We ran DFT-PBEsol on hexagonal SiC in P63/mmc and found that its atomic volume is 8.4 Å³/atom. Experimentally, SiC (51-layer polytype, R3m) has a volume of 10.34 Å³/atom (diffraction).

When monoclinic ordered Zr0.25Ti0.75O2 in P2 (under 5 GPa pressure) is calculated with MACE-MPA-0 (machine-learned potential), the atomic volume is 10.8 Å³/atom.

When trigonal ordered Mg0.25Zn0.75O in P3m1 is calculated with DFT-PBE, the atomic volume is 12.3 Å³/atom.

We ran DFT-PBEsol on tetragonal ordered Zr0.5Ti0.5Cu in P4mm (+0.5% (001) biaxial strain) and found that its atomic volume is 15.4 Å³/atom.

When trigonal ordered Si0.5Ge0.5 in P3m1 (+0.75% uniaxial strain parallel to [0001]) is calculated with SCAN, the atomic volume is 21.4 Å³/atom.

We ran PET-OMAD-S (machine-learned potential) on hexagonal Y2InGaO6 in P-6m2 (under 6 GPa pressure) and found that its atomic volume is 12.7 Å³/atom.

When hexagonal Mn3Fe3Sn2 in P-6m2 (+3% (0001) biaxial strain) is calculated with DFT-PBE (remark: doubtful: the cell may not be fully relaxed), the atomic volume is 14.8 Å³/atom.

We ran DFT-PBE on orthorhombic Sm2CoNiIn in Pbam and found that its atomic volume is 21.2 Å³/atom.

We ran PET-OMAD-S (machine-learned potential) on In3Al2N4Sb in Cm and found that its atomic volume is 16.0 Å³/atom.

When monoclinic Pt2SSeTe2 in Pm (+1% (001) biaxial strain) is calculated with rev-vdW-DF2, the atomic volume is 22.2 Å³/atom.

When hexagonal LiBaBi in P-6m2 is calculated with DFT-PBEsol, the atomic volume is 32.6 Å³/atom.

We ran MACE-MPA-0 (machine-learned potential) on tetragonal TiCoCuAl in P4mm (remark: doubtful: it relaxed to a cell whose proportions differ from the given one's by over 8%) and found that its atomic volume is 13.1 Å³/atom.

We ran MACE-MPA-0 (machine-learned potential) on monoclinic HfWO5 in Pm and found that its atomic volume is 14.6 Å³/atom.

When tetragonal Cr2Fe2C in P4/mmm (-2% uniaxial strain parallel to [001]) is calculated with DFT-PBE (remark: doubtful), the atomic volume is 10.2 Å³/atom.

When monoclinic RhSi in P21/c is calculated with PET-OMAD-S (machine-learned potential), the atomic volume is 13.0 Å³/atom. As measured, RhSi (P21/c) has a volume of 13.04 Å³/atom (diffraction).

We ran PBE+D3(BJ) on TaW3Se5Te3 in Pm (+0.75% uniaxial strain along [100]) and found that its atomic volume is 22.0 Å³/atom.